Simulation summary

crystal  space group  case  theory  computed band gap Eg [eV]  lab value
GaAl2N3  Immm  +1.5% biaxial strain in the (010) plane  evGW0@r2SCAN  4.35  GaAl2N3 (alloy, P63mc): band gap = 4.87 eV (film, optical transmittance and reflectance)
BaAlGaSn2  I-4m2  -  DFT-HSE06  0.00  -